First-principles data

## monoclinic CoPd$_3$Se$_8$ (C2/m)
r2SCAN+rVV10 results
exfoliation energy: 36.3 meV/Å²
exfoliation energy: 143 meV/atom
exfoliation energy from a better stacking: 36.6 meV/Å²
layer states at Fermi level: 0.33 per eV per atom
layer work function: 5.68 eV

## perovskite gadolinium orthogallate
r²SCAN results
volume: 11.2 Å³/atom

## hexagonal Co$_6$Si$_2$B (P-62m), (10-10) surface, top layer Co, then Si
r²SCAN results
outer atoms move out from slab middle (Co): -0.15 Å

## tetragonal LaMnSi (P4/nmm), (001) surface, top layer La, then Si
r²SCAN results
work function: 2.40 eV
observed: LaMnSi (P4/nmm): work function 3.2 eV

## wurtzite gallium(III) nitride, Fe–S defect pair (Fe$_{Ga}$–S$_{N}$)
r²SCAN results
binding energy (positive if they attract) (Fe_Ga(0) + S_N(+1) → Fe_Ga–S_N(+1)): 0.14 eV
binding energy (positive if they attract) (Fe_Ga(-1) + S_N(+1) → Fe_Ga–S_N(0)): 1.07 eV

## tetragonal SrCa$_2$BiN (P4/mmm), H interstitial, optimal growth conditions for forming the defect
r2SCAN+rVV10 with HSE06 band edges results
remark: further charges may be stable
formation energy with Fermi level at valence band top (charge +1): -0.02 eV
formation energy with Fermi level at valence band top (charge -1): 1.49 eV

## tetragonal SrTiO3 (I4/mcm), F on O's site
HSE06 results
remark: sensitive to the host's soft mode; the perfect host can distort, which the reference lacks; shallow levels aren't counted
only stable charge: 1 e

## B2 ScIr (Pm-3m), (111) surface, ending in Sc over Ir
r²SCAN results
work function: 2.99 eV

## corundum aluminium oxide (R-3c), Co$_{i}$ diffusion, +1 charge state, unpaired electrons: 2
r²SCAN results
migration barrier (within the (0 0 1) plane): 3.02 eV
upper bound on the migration barrier (in all three dimensions): 3.36 eV

## tetragonal Zr$_3$SiO$_8$ (I-42m), Zr self-interstitial
HSE06 results
remark: further charges may be stable
transition level above valence band (+5/+4): 0.11 eV
transition level below conduction band (+5/+4): 5.55 eV
transition level above valence band (+4/+2): 3.47 eV
transition level below conduction band (+4/+2): 2.18 eV
transition level above valence band (+2/+1): 4.82 eV
transition level below conduction band (+2/+1): 0.83 eV

## Ir2CuAl4 (R-3m)
r²SCAN results
volume: 14.6 Å³/atom

## orthorhombic MgZnSe$_2$ (Pmc2$_1$), Li substituting for Zn, optimal growth conditions for forming the defect
r2SCAN+rVV10 with HSE06 band edges results
remark: further charges may be stable
formation energy with Fermi level at valence band top (charge +1): 1.48 eV
formation energy with Fermi level at valence band top (charge 0): 1.00 eV
formation energy with Fermi level at valence band top (charge -1): 1.57 eV

## monoclinic InSbSeS$_2$ (P2$_1$/m)
r2SCAN+rVV10 results
nearest neighbours (In–S): 2.45 Å
nearest neighbours (Sb–S): 2.55 Å
nearest neighbours (In–Se): 2.56 Å

## monoclinic RhRuS$_4$ (P2$_1$/c), (010) surface, top layer 2 S, then RhRu
r²SCAN results
work function: 4.66 eV

## Ru0.75Cr0.25Si (P213), random alloy
r²SCAN results
formation energy: -0.55 eV/atom

## orthorhombic TiRuSi (Pnma), (101) surface, top layer Si, then Ti
r²SCAN results
outer atoms move out from slab middle (Si): 0.02 Å

## KAu(IO3)4 (C2), interstitial H
DD-RSH-CAM results
remark: further charges may be stable
transition level above valence band (+1/0): 3.24 eV
transition level below conduction band (+1/0): 1.82 eV

## monoclinic SrAg$_2$MnV$_2$O$_8$ (C2/c)
r2SCAN+U results
formation energy: -2.12 eV/atom

## hexagonal Y$_3$NiIr$_2$In$_3$ (P-62m), Sn as a dilute alloying solute
r²SCAN results
remark: it replaces In
heat of solution at saturation: -0.01 eV
change of volume: -0.3 Å³ per solute atom

## orthorhombic Sr$_3$V$_2$H$_2$O$_5$ (Immm), (101) surface, top layer Sr, then O, from the bulk band edges
HSE06 results
ionization potential: 3.14 eV

## monoclinic Pd$_7$Se$_2$ (P2$_1$/c), Ta as a dilute alloying solute
r²SCAN results
remark: it replaces Se
heat of solution at saturation: 1.39 eV
change of volume: 3.4 Å³ per solute atom

## NaTbP2S6 (P-1), (101) surface, ending in 2 S over S
r²SCAN results
remark: 4f levels left out
empty surface states below conduction bottom: 0.13 eV
tensile surface stress averaged over directions: 0.3 N/m

## hexagonal CeMgGa (P-62m), (0001) surface, top layer Ce$_3$Ga, then Mg$_3$Ga$_2$ and, on the other side, top layer Mg$_3$Ga$_2$, then Ce$_3$Ga
r²SCAN results
mean surface energy: 1.12 J/m²
mean tensile surface stress averaged over directions: 0.7 N/m

## orthorhombic ZrTa$_2$C (Cmmm), (100) surface, top layer ZrTa$_2$C, then ZrTa$_2$C
r²SCAN results
outer atoms move out from slab middle (Zr): -0.08 Å
outer atoms move out from slab middle (Ta): -0.06 Å
outer atoms move out from slab middle (C): 0.14 Å